Compound; Space group; Case; Method; Remark; Result; measured
Pb3CdSSe3; Cm; -; RS-DDH+SOC; -; calculated smallest direct gap 0.790 eV; -
TaNbV2O10; Amm2; -; DD-PBE0+SOC; -; calculated smallest direct gap 3.397 eV; -
CdTe; -; +1.5% uniaxial strain along [110]; DFT-r2SCAN; -; calculated smallest direct gap 1.112 eV; unstrained CdTe (zinc blende, F-43m): band gap = 1.5 eV
Li2CdGeSe2Te2; No. 5; -; DFT-HSE06; -; "calculated smallest direct gap 1.961 eV; hole mass (harmonic mean over directions) 0.485 m_e"; -
LiKSO4; No. 82; on the lattice of LiAgSO4; DD-RSH-CAM; -; calculated smallest direct gap 11.25 eV; -
HgSnSe; No. 156; -; HISS; -; "calculated smallest direct gap 1.050 eV; shear modulus (Hill average) 7.49 GPa; Young's modulus (Hill average) 20.18 GPa; elastic constant C11 51.65 GPa; elastic constant C12 25.89 GPa; elastic constant C13 15.36 GPa"; -
Rb4Li2BiSb; No. 38; +3% uniaxial strain along [001], other dimensions held; evGW0@PBEsol; -; calculated smallest direct gap 1.315 eV; -
Ti2Pt2GeSi; No. 160; -; DFT-HSE06; -; calculated smallest direct gap 2.049 eV; -
Li2BaGeO4; No. 121; -; DFT (LDA); -; calculated smallest direct gap 3.881 eV; -
NaLiZnSiSe4; No. 7; -; DFT-HSE06; -; calculated smallest direct gap 3.534 eV; -
LiGeNO; No. 59; -; RS-DDH; -; calculated smallest direct gap 3.814 eV; -
Cu3AsS4; P-43m; -; HISS; doubtful; calculated smallest direct gap 1.469 eV; Cu3AsS4 (Pmn21): smallest direct gap = 1.44 eV (optical and photocurrent spectra)
mohite (Cu2SnS3); -; -0.5% uniaxial strain along [001]; DFT-HSE06; -; calculated smallest direct gap 0.542 eV; -
SrCa2N2; P-3m1; -; r²SCAN+rVV10; -; calculated smallest direct gap 2.181 eV; -
Cd2Si2AsP3; No. 5; -; evGW@r²SCAN; -; calculated smallest direct gap 1.858 eV; -
In5AlAs2Sb4; No. 156; -2% biaxial strain in the (0001) plane; r²SCAN+SOC; doubtful: the gap is so narrow that the bands may be crossed or inverted; calculated smallest direct gap 0.047 eV; -